AgSn (space group P63/mmc) by GGA-PBEsol => average volume per atom 22.4 Å^3/atom
C16H6S6 (space group C2/c) by r2SCAN+D3(BJ) => average volume per atom 12.6 Å^3/atom [lab value: volume 12.73 Å³/atom (160 K, diffraction)]
Pt5PbP (space group P4/mmm) by PET-OMat-S (machine-learned potential) => average volume per atom 16.8 Å^3/atom
Os6BSi2 (space group P-62m) by HSEsol => average volume per atom 12.3 Å^3/atom
Zr3TiPt4Pd8 (space group I4/mmm) by GAM => average volume per atom 16.5 Å^3/atom
AsSbSeTe2 (space group C2), under 3 GPa pressure by PET-MAD-S 1.6 (machine-learned potential) => average volume per atom 28.2 Å^3/atom
CaMg2As2O8 (space group R-3) by HSE06 => average volume per atom 11.8 Å^3/atom
Hf3NiO (space group Cmcm) by HSE06 => average volume per atom 15.5 Å^3/atom
InAl2GaSb3As (space group Pm) by r²SCAN => average volume per atom 29.0 Å^3/atom
tetragonal scheelite BiVO4 (space group I41/a), -3% uniaxial strain along [001] by PET-OMAD-S (machine-learned potential) => average volume per atom 12.4 Å^3/atom [lab value: unstrained BiVO4 (Pbcn): volume 13.44 Å³/atom (diffraction)]
BaSnO3 (space group R-3m) by GGA-PBEsol => average volume per atom 15.2 Å^3/atom [lab value: BaSnO3 (Pm-3m): volume 13.87 Å³/atom (diffraction)]
orthorhombic SiSe2, +1.5% (001) biaxial strain by r2SCAN+D3(BJ) => average volume per atom 28.8 Å^3/atom [lab value: unstrained SiSe2 (Ibam): volume 28.25 Å³/atom (diffraction)]